Crystal, Space group, Case, measured, Functional, Average volume per atom [Å³ per atom]
Co4C2AsCl, P-6m2, under 2 GPa, -, r2SCAN meta-GGA, 11
Ir3Nb, Pm-3m, -, volume = 14.72 Å³/atom (diffraction), DFT-LDA, 14
Zn6AuNi5, Pmmm, +2% biaxial strain parallel to (100), -, DFT-LDA, 12
AlInCdO4, R3m, uniaxial [0001] strain of +2%, -, DFT (PBE), 13
In2RhLi, Fm-3m, -, -, rSCAN, 17
Ni3PdGeSi3, Pm, -, -, DFT (PBEsol), 13
AlGa2As3, P3m1, -, -, r2SCAN meta-GGA, 23
PdNi, Pm-3m, -, -, DFT (PBEsol), 13
TiSn2S5Se, P3m1, +2.25% uniaxial strain along [0001], -, DFT-LDA, 21
diamond-cubic germanium, Fd-3m, -, volume = 22.63 Å³/atom (diffraction), WC, 23
As2O3, Pccn, -, As2O3 (P21/c): volume = 15.30 Å³/atom (diffraction), PBE+D3(BJ), 15
In4AsN3, Cm, -, -, GFN1-xTB (tight binding), 19
Al6NP3Sb2, P3m1, under 1.5 GPa, -, PET-OMAD-S (machine-learned potential), 21
NbTaO5, I4mm, -, -, DFT (PBEsol), 19
L21 InAu2Lu, -, +3% biaxial strain parallel to (001), unstrained InAu2Lu (Fm-3m): volume = 19.84 Å³/atom (diffraction), DFT (PBE), 21
ordered PdNiGe0.5Si0.5, P-6m2, -, -, PET-OMat-S (machine-learned potential), 13